- Ba2SbAsO7 (space group Imma): EV93 calculated VBM–CBM gap 1.3 eV
- ordered BaSrTiTe3.5Se0.5 (space group P1), 6 GPa: r2SCANh calculated VBM–CBM gap 1.0 eV
- V2AlC MAX phase (space group P63/mmc), -0.5% biaxial strain in the (10-10) plane: HSE06 calculated VBM–CBM gap 0.0 eV [expt.: unstrained V2AlC (MAX phase, P63/mmc): band gap = 0 eV (a metal, no gap)]
- ordered Mg0.75Zn0.25O (space group P-6m2): HSE06 calculated VBM–CBM gap 4.0 eV
- Y4Te3Se4 (space group C2/m): HSE06 calculated VBM–CBM gap 2.2 eV
- TaYN2O (space group Fmm2): B3PW91 calculated VBM–CBM gap 2.7 eV [expt.: TaYN2O (alloy, Pnma): band gap = 2.1 eV (diffuse reflectance)]
- Ga2Au2HfBa (space group Amm2): HSE06 calculated VBM–CBM gap 0.0 eV
- Sb2CrO2Se3 (space group I4/mmm): AM05 calculated VBM–CBM gap 0.0 eV
- Na3Cu2AuC6 (space group C2/m): r2SCAN calculated VBM–CBM gap 1.1 eV
- ordered Ga0.75Al0.25P0.5As0.5 (space group P3m1), +2.4% uniaxial strain parallel to [1-100]: r2SCAN50 calculated VBM–CBM gap 3.8 eV
- YVO4 (space group I41/amd): HSE06 calculated VBM–CBM gap 4.4 eV [expt.: band gap = 3.5 eV]
- HfVB4 (space group Pmma), 2 + 2 superlattice: r2SCAN calculated VBM–CBM gap 0.0 eV
- InPS3Se (space group P1), [001] axis strained by +3%, remaining dimensions unchanged: GW (G0W0@HSE06) calculated VBM–CBM gap 3.8 eV
- Na2CsNbO4 (space group I-42m), -3% biaxial strain in the (001) plane, other dimensions held: vdW-DF3-opt2 calculated VBM–CBM gap 4.0 eV
- AgAuCl6 (space group R-3), (0001) plane strained biaxially by -1%: DD-PBE0 (remark: doubtful: the step to a band edge, which was taken from another method's bands, may not hold here) calculated VBM–CBM gap 1.3 eV
- Na2LaBiSe4 (space group P2/m): HSE06 calculated VBM–CBM gap 2.1 eV
- MgCaPH (space group R-3m), (11-20) plane strained biaxially by +2%: HSE06 calculated VBM–CBM gap 2.1 eV
- NiV (space group P4/mmm): HSE06 calculated VBM–CBM gap 0.0 eV
- Ge2Si (space group P3m1), (0001) plane strained biaxially by -2.25%: GW (G0W0@HSE06) calculated VBM–CBM gap 0.9 eV
- strontium dialuminate (SrAl4O7) (space group C2/c): HSE06 calculated VBM–CBM gap 5.5 eV [expt.: SrAl4O7 (C2/c): optical gap = 5.11 eV (powder, doped with 15% Dy3+, combustion synthesis, UV absorption)]
- lithium hexafluorostannate (Li2SnF6) (space group P-31m): sX-LDA calculated VBM–CBM gap 8.6 eV
- ordered CdS0.25Se0.5Te0.25 (space group I-4): HSE06 calculated VBM–CBM gap 1.6 eV
- ErFe2Si2 (space group I4/mmm), +2% biaxial strain in the (001) plane: HSE06 calculated VBM–CBM gap 0.0 eV
- SnB2ZrS3O3 (space group P1), on the lattice of PbB2ZrS3O3: HSE06 calculated VBM–CBM gap 2.9 eV
- RuTa5 (space group Cmmm), +3% uniaxial strain parallel to [100]: HSE06 calculated VBM–CBM gap 0.0 eV
- IrKTe2 (space group P-3m1): HSE06 calculated VBM–CBM gap 1.6 eV
- columbite titanium(IV) oxide, +2.4% uniaxial strain parallel to [010]: HSE06 calculated VBM–CBM gap 4.1 eV [expt.: TiO2 (Pbcn): band gap = 3.18 eV (powder, nanostructure, valence-loss EELS and UV-VIS diffuse reflectance)]
- dibismuth tetroxide (BiO2) (space group C2/c), -1.6% uniaxial strain parallel to [100]: HSE06 (remark: doubtful: this method may have relaxed the cell to another structure than the given one) calculated VBM–CBM gap 2.6 eV [expt.: unstrained BiO2 (C2/c): optical gap = 2.0 eV (at an unstated temperature)]
- Cu4Hg (space group I4/m), +1% uniaxial strain parallel to [110]: optB88-vdW calculated VBM–CBM gap 0.0 eV
- Ti2NAs (space group P6_3/mmc): LDA calculated VBM–CBM gap 0.0 eV
- Mo2V5 (space group I4/mmm), 5 GPa: vdW-DF3-opt1 calculated VBM–CBM gap 0.0 eV
- Ba2La2O2S3 (space group C2/m): TM calculated VBM–CBM gap 2.2 eV